Task: estimate the HSE result for the (10-10) surface of hexagonal Zr3PdAu2Zn3 (space group P-62m) (12.9 Å thin film) (remark: doubtful: it includes the strain energy of another functional's geometry).
Answer: γ_surf 1.9 J m⁻²

Task: estimate the GGA-PBEsol result for orthorhombic BaRh2Cd (space group Pmmn).
Answer: mean atomic volume 25 Å3/atom

Q: What does PBEsol+DMFT give for tetragonal SrMoNiP2 (space group I-4m2)?
A: The maximum long-time d-shell magnetic moment in the paramagnetic phase is 0.164 μB and the max. instantaneous d moment is 1.744 μB.

Task: estimate the HISS result for the (100) surface of orthorhombic Cd2Zn3S2Se3 (space group Imm2) (6.0 Å thin film).
Answer: VBM depth below vacuum 6.4 eV

Q: What does rVV10 give for a neutral Se vacancy (V(Se)) (site 2 of 2) in orthorhombic BeZnSe2 (space group Pmc21) (32 atoms per supercell, pure elements as reference) (remark: doubtful: it includes the strain energy of another functional's geometry)?
A: The E_f is 3.0 eV.

Task: estimate the PBEsol+DMFT result for tetragonal Cu2CrS4 (space group P-42m).
Answer: maximum long-time d-shell magnetic moment in the paramagnetic phase 0.065 μB and max. instantaneous d moment 1.860 μB

Q: What does LDA give for an As dopant on a S site (As(S)) (8-fold site) in tetragonal NpS2 (space group P4/nmm) (site fraction 1/16)?
A: The density of states N(E) averaged over approximately E_F ± 0.4 eV is 1.933 states/eV per atom, the spin polarization near the Fermi level is 89.35 %, the total magnetization of the cell is 28.7 μB and the maximum local spin moment is 3.267 μB.

Task: estimate the r²SCAN result for an Ag dopant on a Zn site (Ag(Zn)) in monoclinic LaPt2Zn2 (space group P2/m) (site fraction 1/12).
Answer: density of states N(E) averaged over approximately E_F ± 0.4 eV 0.444 states/eV per atom

Task: estimate the BEEF-vdW result for a Li dopant on a Ge site (Li(Ge)) in orthorhombic GeCu2O4 (space group Fddd) (site fraction 1/4) (remark: not the ground state).
Answer: density of states N(E) averaged over approximately E_F ± 0.4 eV 0.455 states/eV per atom, spin polarization near the Fermi level 16.13 %, total magnetization of the cell 4.954 μB and maximum local spin moment 0.369 μB

Task: estimate the BLYP result for the (110) surface of tetragonal LuAu4 (space group I4/m) (14.1 Å thin film).
Answer: density of states N(E) averaged over approximately E_F ± 0.2 eV 0.353 states/eV per atom

Q: What does GW (G₀W₀@r2SCAN) give for monoclinic Sn3O4 (tritin tetroxide) (space group P21/c)?
A: The calculated maximum gap around the Fermi energy is 2.735 eV and the calculated gap between the highest occupied and lowest unoccupied levels is 2.735 eV.
When Sn3O4 (P21/c) is measured, the band gap is 2.46 eV (powder, nanostructure, UV-vis diffuse reflectance).

Task: estimate the HSE06+D3 result for a sheet of KPb2C2O6F (space group P63/mmc) (1 layer).
Answer: mean distance to the closest neighbouring atom 1.657 Å, separation of the outermost nuclei along the surface normal 4.620 Å and unit-cell edge length a 5.257 Å

Task: estimate the r²SCAN result for a neutral Cr vacancy (V(Cr)) in monoclinic SrAgCrSe3 (space group P21/m) (24 atoms per supercell, pure elements as reference).
Answer: E_f 3.1 eV

Task: estimate the HSE12s result for the (110) surface of Ta8Sn (space group I4/mmm) (20.8 Å film).
Answer: density of states N(E) averaged over approximately E_F ± 0.2 eV 0.820 states/eV per atom

Q: What does HISS give for a (100) film of Ba2SrS3 (about 11 Å thick ({110} on the underlying cubic axes), with Pb for the outermost Ba)?
A: The E_vac − E_CBM is 3.5 eV.

Task: estimate the EAM (force field) result for tetragonal CoNi4Cu (space group P4/mmm).
Answer: G_VRH 78.88 GPa, E_VRH 204.8 GPa, elastic stiffness coefficient c11 299.5 GPa, elastic stiffness coefficient c12 69.06 GPa, elastic stiffness coefficient c13 139.2 GPa and elastic stiffness coefficient c33 226.0 GPa